Calculated properties

Compound & Space group & System & experimental value & Method & Remark & Result \\
\hline
IrCuAl2 & P4/mmm & - & - & r2SCAN & - & basal-plane resistivity scaling figure of merit (ρ$_{0λ}$) 8.612 10⁻¹⁶ Ω m²; ρλ along the c-axis 14.19 10⁻¹⁶ Ω m² \\
cubic TiWMoNi & F-43m, No. 216 & - & - & PBEsol & - & incompressibility 232 GPa \\
AgAl & P63/mmc & - & AgAl (R-3m): volume 17.18 Å³/atom (diffraction) & LDA & - & cell volume per atom 15.8 Å3/atom \\
half-Heusler ZrCoAs & - & - & - & PET-OMAD-S (machine-learned potential) & - & cell volume per atom 16.1 Å3/atom \\
hexagonal V$_2$CN & P-6m2, No. 187 & - & - & optB88-vdW & - & min. optical phonon freq. at Γ (imag. as negative) 290.6 cm-1 \\
TiTa2Ru3 & P4/mmm & - & - & LDA & doubtful: it includes the strain energy of another functional's geometry & formation enthalpy -0.42 eV per atom \\
InAlN2 & Pmc21 & on the lattice of GaAlN2 & - & r2SCAN+D3(BJ) & - & CBM effective mass 0.27 m_0 \\
tetragonal ordered Ga$_{0.5}$Al$_{0.5}$As & P-4m2, No. 115 & in the unit cell of GaAlP$_2$ & - & PBEsol & without LO-TO splitting & highest Γ-point phonon frequency 415 cm-1 \\